Simulation summary

α-cristobalite GeO2 (P41212), (001) surface, 18.0 Å film / PBEsol / ionization potential 8.07 eV
rutile HfO₂ (#136), (100) surface plane, 12.0 Å film / LDA / ionization potential 7.99 eV
rutile-type CaBr₂ (#136), (001) surface plane, 4.4 Å film / SCAN / ionization potential 7.71 eV
TiSeTe, two-dimensional structure / r2SCAN (remark: doubtful) / ionization potential 5.64 eV
Sb2S3 (R-3m), sheet, 2 layers / optB88-vdW / ionization potential 5.85 eV
wurtzite AlAs (P63mc), (11-20) surface, 10.0 Å film / r2SCAN / ionization potential 5.74 eV [measured: AlAs (F-43m): ionisation energy = 6 eV]
MgSn₂O₃ (#11), (010) surface plane, 6.0 Å film / PBEsol / ionization potential 4.57 eV
hexagonal diamond (C), (101̄0) surface plane, 4.4 Å film, hydrogen-capped / PBE / ionization potential 3.64 eV
W2MoTeS2Se3, sheet / PBEsol (remark: doubtful) / ionization potential 5.42 eV
SnGe (Imm2), (010) surface, 13.1 Å film, hydrogen-capped / PBE / ionization potential 4.39 eV
NaAlAsI (#69), (110) surface plane, 5.9 Å film / HSE06@PBE / ionization potential 4.88 eV
CuPt-ordered InGaSb₂, (112̄0) surface plane, 8.9 Å film / PBEsol / ionization potential 4.59 eV
InGaS₂ (#156), two-dimensional structure, 2 layers / PBE+D3(BJ) / ionization potential 6.23 eV
SiGeO₄ (#113), (100) surface plane, 6.5 Å film / PBE+D3(BJ) / ionization potential 8.43 eV
B₄N₃P (#8), (010) surface plane, 5.5 Å film / HSE06@PBE (remark: doubtful: the cells may differ in a second way, such as a distortion that only some of them made, so their differences needn't come from the stated change) / ionization potential 6.41 eV
SnGeS₄ (#10), two-dimensional structure, 1 layer / r2SCAN / ionization potential 6.79 eV
InAlN₂ (#8), (010) surface plane, 6.6 Å film / PBEsol / ionization potential 5.47 eV
TiO₂ (#62), (001) surface plane, 4.5 Å film / PBEsol / ionization potential 6.42 eV [measured: TiO2 (P42/mnm): ionisation energy = 7.57 eV (single crystal, (001) face, UPS work function plus XPS valence-band edge)]
In₂PAs (#156), (112̄0) surface plane, 8.4 Å film / revPBE / ionization potential 5.07 eV
wurtzite-derived β-CuGaO₂, (100) surface plane, 8.0 Å film / PBEsol / ionization potential 5.25 eV
δ-GaSe, two-dimensional structure, 2 layers / SCAN / ionization potential 5.74 eV [measured: GaSe (phase not stated): ionisation energy = 5.4 eV]
layered hexagonal AlN (P63/mmc), (10-10) surface, 5.7 Å film / PBE / ionization potential 5.05 eV [measured: AlN (P63mc): ionisation energy = 9.5 eV (air-exposed epitaxial film, unchanged after sputter and anneal, synchrotron ARUPS)]
CuPt-ordered Ga₂AsSb, (112̄0) surface plane, 4.2 Å film / r2SCAN / ionization potential 5.22 eV
4H-SnS2 (P63mc), sheet, 4 layers / PBEsol+D3(BJ) (remark: doubtful) / ionization potential 6.60 eV [measured: SnS2 (P-3m1): ionisation energy = 6.44 eV (single crystal, 300 K, slight surface contamination, possible band bending, XPS)]